Computed values

NiCoS2 (P3m1) was studied in r2SCAN+rVV10, where its largest atomic moment equals 1.41 μB, its magnetisation equals 0.00 T, its size of the spin polarisation at Fermi level equals 0.00 % and its lead of parallel spins over the best other order equals -66.9 meV per magnetic atom. Within HSE06 hybrid DFT, Ca6Pd5RhF24 (P-1) is found to have a largest atomic moment of 0.51 μB, a magnetisation of 0.00 T and a lead of parallel spins over the best other order of -113 meV per magnetic atom. Cu5O4 (C2/m) was studied in r2SCAN+U, where its largest atomic moment equals 0.63 μB, its magnetisation equals 0.00 T and its lead of parallel spins over the best other order equals -48 meV per magnetic atom. Within r2SCAN meta-GGA, LaFe4Al8 (P1) is found to have a largest atomic moment of 2.81 μB, a magnetisation of 0.00 T, a size of the spin polarisation at Fermi level of 0.00 % and a lead of parallel spins over the best other order of -4 meV per magnetic atom. Y4CoSi2 (C2/m) was studied in r2SCAN meta-GGA, where its largest atomic moment equals 1.20 μB, its magnetisation equals 0.00 T, its size of the spin polarisation at Fermi level equals 0.00 % and its lead of parallel spins over the best other order equals -30 meV per magnetic atom. VPt2Al3 (R-3m) was studied in r2SCAN meta-GGA (remark: the magnetic order is undecided), where its largest atomic moment equals 2.16 μB, its magnetisation equals 0.10 T and its size of the spin polarisation at Fermi level equals 3 %. Within r2SCAN+rVV10, RuVO5 (P4/nmm) is found to have a largest atomic moment of 0.31 μB, a magnetisation of 0.10 T, a size of the spin polarisation at Fermi level of 59 % and a lead of parallel spins over the best other order of 7 meV per magnetic atom. Within r2SCAN+U+rVV10, CuCoGeO4 (Imma) is found to have a largest atomic moment of 2.58 μB, a magnetisation of 0.00 T and a lead of parallel spins over the best other order of -3 meV per magnetic atom. CuFeSc2O5 (Pna21) was studied in r2SCAN+U, where its largest atomic moment equals 3.37 μB, its magnetisation equals 0.00 T and its lead of parallel spins over the best other order equals -3 meV per magnetic atom. K2Na4Co2O5 (P42/mnm) was studied in r2SCAN+U, where its largest atomic moment equals 2.32 μB, its magnetisation equals 0.00 T and its lead of parallel spins over the best other order equals -68 meV per magnetic atom. RuIr2O7 (C2/c) was studied in r2SCAN+rVV10, where its largest atomic moment equals 0.73 μB, its magnetisation equals 0.00 T, its size of the spin polarisation at Fermi level equals 0.00 % and its lead of parallel spins over the best other order equals -75 meV per magnetic atom. Ge3MoO8 (C2/m) was studied in r2SCAN meta-GGA, where its largest atomic moment equals 1.04 μB, its magnetisation equals 0.00 T and its lead of parallel spins over the best other order equals -18 meV per magnetic atom. Mn4FeCo7Zn8 (P1) was studied in r2SCAN meta-GGA, where its largest atomic moment equals 3.67 μB, its magnetisation equals 1.31 T, its size of the spin polarisation at Fermi level equals 20 % and its lead of parallel spins over the best other order equals 21 meV per magnetic atom. Within r2SCAN+rVV10, Mn2InTiTe5 (P3) (remark: the magnetic order is undecided) is found to have a largest atomic moment of 4.42 μB, a magnetisation of 0.09 T, a size of the spin polarisation at Fermi level of 9 % and a lead of parallel spins over the best other order of -205 meV per magnetic atom. Ca3NbO5 (P63/mmc) was studied in r2SCAN meta-GGA (remark: the magnetic order is undecided), where its largest atomic moment equals 0.40 μB, its magnetisation equals 0.00 T, its size of the spin polarisation at Fermi level equals 0.00 % and its lead of parallel spins over the best other order equals -2 meV per magnetic atom. Within r2SCAN+rVV10, MgTiTe (P4/nmm) is found to have a largest atomic moment of 0.73 μB, a magnetisation of 0.00 T, a size of the spin polarisation at Fermi level of 0.00 % and a lead of parallel spins over the best other order of -18 meV per magnetic atom. Within r2SCAN meta-GGA, RbFeMoO5 (P21) is found to have a largest atomic moment of 3.49 μB, a magnetisation of 0.00 T and a lead of parallel spins over the best other order of -329 meV per magnetic atom. CuGaO3 (C2/m) was studied in r2SCAN meta-GGA, where its largest atomic moment equals 1.03 μB, its magnetisation equals 0.00 T and its lead of parallel spins over the best other order equals -15 meV per magnetic atom. NiAlS2 (I212121) was studied in r2SCAN meta-GGA, where its largest atomic moment equals 0.91 μB, its magnetisation equals 0.16 T and its lead of parallel spins over the best other order equals 5 meV per magnetic atom. Within r2SCAN+rVV10, Y2NbS5 (P1) (remark: the magnetic order is undecided) is found to have a largest atomic moment of 0.61 μB, a magnetisation of 0.00 T, a size of the spin polarisation at Fermi level of 0.00 % and a lead of parallel spins over the best other order of -2 meV per magnetic atom. Pb2TcO4 (P42/mbc) was studied in r2SCAN meta-GGA, where its largest atomic moment equals 1.67 μB, its magnetisation equals 0.00 T and its lead of parallel spins over the best other order equals -41 meV per magnetic atom. CuZn2O3 (P42/mmc) was studied in r2SCAN meta-GGA, where its largest atomic moment equals 0.62 μB, its magnetisation equals 0.00 T and its lead of parallel spins over the best other order equals -17 meV per magnetic atom. Ti3NbSe2 (P4mm) was studied in r2SCAN meta-GGA, where its largest atomic moment equals 0.77 μB, its magnetisation equals 0.00 T, its size of the spin polarisation at Fermi level equals 0.00 % and its lead of parallel spins over the best other order equals -26 meV per magnetic atom. Mn4Al2B4PoO12 (I-42m) was studied in r2SCAN+U, where its largest atomic moment equals 4.10 μB, its magnetisation equals 0.00 T and its lead of parallel spins over the best other order equals -13 meV per magnetic atom. Within r2SCAN+rVV10, Fe3GeTe2 (P63/mmc) is found to have a largest atomic moment of 2.77 μB, a magnetisation of 0.69 T, a size of the spin polarisation at Fermi level of 36 % and a lead of parallel spins over the best other order of 6 meV per magnetic atom. In the lab, Fe3GeTe2 (P63/mmc) shows an ordered moment of 1.625 μB (for Fe, saturation moment per Fe at 0 K) and a saturation moment per atom of 0.7391 μB (2 K, vibrating-sample magnetometry). Within r2SCAN meta-GGA, CoPdGa (Pnma) is found to have a largest atomic moment of 1.69 μB, a magnetisation of 0.00 T, a size of the spin polarisation at Fermi level of 0.00 % and a lead of parallel spins over the best other order of -51 meV per magnetic atom. Within r2SCAN+rVV10, La2VTe4 (Imma) is found to have a largest atomic moment of 2.58 μB, a magnetisation of 0.00 T and a lead of parallel spins over the best other order of -5 meV per magnetic atom. W3Co2Al (P4/mmm) was studied in r2SCAN meta-GGA (remark: the magnetic order is undecided), where its largest atomic moment equals 2.07 μB, its magnetisation equals 0.26 T, its size of the spin polarisation at Fermi level equals 19 % and its lead of parallel spins over the best other order equals -31 meV per magnetic atom. Within r2SCAN meta-GGA, Mn3Fe2Al3 (P63/mcm) is found to have a largest atomic moment of 3.46 μB, a magnetisation of 1.50 T, a size of the spin polarisation at Fermi level of 27 % and a lead of parallel spins over the best other order of 74 meV per magnetic atom. Within r2SCAN meta-GGA, RbCr3O8 (C2/m) is found to have a largest atomic moment of 2.22 μB, a magnetisation of 0.00 T and a lead of parallel spins over the best other order of -13.1 meV per magnetic atom. Within r2SCAN+rVV10, CrSiTeO7 (P21/c) (remark: the magnetic order is undecided) is found to have a largest atomic moment of 1.68 μB, a magnetisation of 0.22 T and a lead of parallel spins over the best other order of 0.0 meV per magnetic atom. Within r2SCAN meta-GGA, Zr2VAl3 (P63/mmc) is found to have a largest atomic moment of 2.17 μB, a magnetisation of 0.22 T, a size of the spin polarisation at Fermi level of 54 % and a lead of parallel spins over the best other order of 185.2 meV per magnetic atom.